Computed values

According to r2SCAN+U, Sr₂Mn₂AsF₅ (space group No. 107) has a volume of 17.2 A^3/atom. According to hybrid DFT (HSE06), Ac₂Cu₂O₅ (space group No. 47) has a volume of 13.6 A^3/atom. According to r2SCAN+D4, HgBrCl (space group No. 36) has a volume of 30.7 A^3/atom. According to DFT (r2SCAN), Co₂O(PO₄) (space group No. 91) has a volume of 10.8 A^3/atom. According to DFT (PBE), Fe₂Co₅Ga (space group No. 139) has a volume of 11.6 A^3/atom. According to DFT (r2SCAN), K2NaMoF6 (space group Fm-3m) has a volume of 15.2 A^3/atom. As measured, K2NaMoF6 (Fm-3m) has a volume of 15.36 Å³/atom (diffraction). According to r2SCAN+rVV10, Tl₂BaCl₄ (space group No. 123) has a volume of 29.5 A^3/atom. According to DFT (PBE), GdPdBi (space group No. 216) has a volume of 26.0 A^3/atom.